formula, symmetry, theory, result, expt.
MgAs4, P21/c, r2SCAN, cell volume per atom 23.4 Å³/atom, MgAs4 (P41212): volume 22.91 Å³/atom (diffraction)
BaCu4SbAs2, "P4/mmm, #123", r2SCAN, ρ × λ (worst axis) 38.5 ×10⁻¹⁶ Ω m², -
CrTiSbO6, "P42nm, #102", r²SCAN+U, C11 286 GPa; C12 191 GPa; C13 155 GPa; C33 467 GPa; C44 120 GPa; C66 228 GPa, -
Pm4N2S3, C2/m, r2SCAN, electron effective mass me* along the b direction 0.46 m0; electron effective mass me* at 8° from a 2.1 m0; effective electron mass at 8° to the ab-plane normal 6.4 m0, -
ScNi2Sb, "P63/mmc, #194", r2SCAN, DOS at EF 0.74 per eV per atom, -
Tl2CaBr8, "C2/m, #12", HSE06, calculated VBM–CBM gap 2.33 eV, -
K2Na2NpO4, "C2/m, #12", r²SCAN+U, avg. Bader charge (K) 0.80 e; avg. Bader charge (Na) 0.84 e; avg. Bader charge (Np) 2.39 e; avg. Bader charge (O) -1.42 e, -
MgMnPdPt, "I-4m2, #119", r2SCAN, enthalpy of formation -0.72 eV/atom, -